Crystal & Space group & Method & B_0 [GPa] & experiment \\
\hline
tetragonal ordered AlAs₀.₅Sb₀.₅ & P4/mmm & r²SCAN & 76 & - \\
Hf5ZrN6 & P2/m & PET-MAD-S 1.6 (machine-learned potential) & 225 & - \\
hexagonal Y₂InGaS₆ (yttrium indium gallium sulfide) & P6̄m2 & MACE-MPA-0+D3(BJ) (machine-learned potential) & 76 & - \\
orthorhombic ordered Sn₀.₁Ge₀.₉ & Imm2 & PET-MAD-S 1.6 (machine-learned potential) & 57 & - \\
trigonal intermetallic NiBi₂ & P31m & PBE & 40 & - \\
Co2RuSi6 & P-3m1 & PET-OMat-S (machine-learned potential) & 153 & - \\
rock-salt lead(II) telluride & - & PBE & 38 & bulk modulus 45.6 GPa (rock salt, 0 K, ultrasonic wave velocity in single crystal) \\
Ir2Ag3Cu11 & P3m1 & PET-OMat-S (machine-learned potential) & 149 & - \\